1. AlN, under biaxial strain of +1% in the (0001) plane: PET-MAD-S 1.6 (machine-learned potential) volume 10.6 Å³ per atom [expt.: unstrained AlN (P63mc): volume 10.43 Å³/atom (diffraction)]
2. KTlAl2F8 [Cmmm]: GGA-PBEsol volume 13.4 Å³ per atom
3. PbAl2TiO6 [R32]: SevenNet-l3i5 (machine-learned potential) volume 10.5 Å³ per atom
4. VCr₃C₄ [Pmmm, No. 47]: GGA-PBE volume 8.6 Å³ per atom
5. TaAs [I41md], +1% biaxial strain in the (001) plane: GGA-PBE volume 17.8 Å³ per atom
6. CoNiSi₄ [C2/m, No. 12]: GGA-PBEsol volume 12.6 Å³ per atom
7. K₃As [Fm3̄m, No. 225]: PET-OMat-S (machine-learned potential) volume 34.4 Å³ per atom [expt.: K3As (P63/mmc): volume 36.99 Å³/atom (diffraction)]
8. Ga₂AlP₃ [Cm, No. 8]: GFN1-xTB (tight binding) volume 22.1 Å³ per atom
9. Heusler MnCo₂Si [Fm3̄m, No. 225]: GGA-PBE volume 11.1 Å³ per atom [expt.: volume 11.09 Å³/atom (diffraction)]
10. CaNi₂O₄ [I4₁/a, No. 88], under biaxial strain of +1.2% in the (001) plane: MACE-MPA-0 (machine-learned potential) volume 11.4 Å³ per atom
11. HfGe₄SiN₈ [R3m, No. 160], under biaxial strain of +0.8% in the (101̄0) plane: r²SCAN volume 10.4 Å³ per atom
12. Si5Ge3 [P-43m], at 2 GPa: GGA-PBEsol volume 20.5 Å³ per atom
13. wurtzite InSb, under biaxial strain of +1% in the (0001) plane: TPSS volume 36.5 Å³ per atom [expt.: unstrained InSb (F-43m): volume 33.98 Å³/atom (diffraction)]
14. Ag: GFN1-xTB (tight binding) volume 18.9 Å³ per atom [expt.: volume 17.06 Å³/atom (diffraction)]
15. HfZrNi2Si4 [Pm]: GGA-PBE volume 14.4 Å³ per atom
16. Nb2W5 [C2/m], -1% uniaxial strain along [100]: MACE-MPA-0 (machine-learned potential) volume 16.6 Å³ per atom